[r2SCAN meta-GGA] Co3PdGeSi3 (No. 146): average volume per atom = 11.8 Å^3/atom
[GGA-PBEsol] Sc3LaS6 (No. 44): average volume per atom = 21.6 Å^3/atom
[r2SCAN meta-GGA] Ti2Cr2CN3 (Cmm2), +1% uniaxial strain along [001]: average volume per atom = 9.4 Å^3/atom
[rVV10] C4H9NO4S (No. 7): average volume per atom = 9.4 Å^3/atom; vs measured: volume = 9.66 Å³/atom (133 K, diffraction)
[TM] Ag3V (No. 221): average volume per atom = 16.8 Å^3/atom
[SevenNet-0+D3(BJ) (machine-learned potential)] ε-TeI4, biaxial ε∥ = -1.2%, (001) plane: average volume per atom = 40.7 Å^3/atom
[GGA-PBEsol] MoNiMn2O6 (No. 146), external pressure of 4 GPa (remark: doubtful): average volume per atom = 9.4 Å^3/atom
[HSE06 hybrid DFT] Ca3N2 (No. 164): average volume per atom = 17.2 Å^3/atom
[r2SCAN meta-GGA] AuTi4 (No. 69): average volume per atom = 17.2 Å^3/atom
[r2SCAN meta-GGA] Pd4NiAgIn6 (I4/mmm): average volume per atom = 17.4 Å^3/atom
[WC] AlGa2As2P (No. 156): average volume per atom = 22.1 Å^3/atom
[r2SCAN meta-GGA] Ti7Ir (No. 225): average volume per atom = 16.5 Å^3/atom
[rev-vdW-DF2] AuAgS (No. 1), P1-ordered, unlike-pair fraction 62%: average volume per atom = 22.9 Å^3/atom
[GGA-PBEsol] RbKSc2As2O (I4mm): average volume per atom = 23.4 Å^3/atom
[HSE06 hybrid DFT] B4SbAsP2 (No. 6): average volume per atom = 13.5 Å^3/atom
[GGA-PBEsol] EuNiSi3 (I4mm): average volume per atom = 15.8 Å^3/atom